{"compound": "rhombohedral C₂CaK₂O₆", "space_group": "R3̄m, #166", "method": "revTPSS", "atomic volume [Å^3/atom]": 14.1, "measured": "volume = 13.80 Å³/atom (diffraction)"}
{"compound": "vacancy-ordered double perovskite rubidium hexabromostannate", "method": "r2SCAN+D3", "atomic volume [Å^3/atom]": 33.4}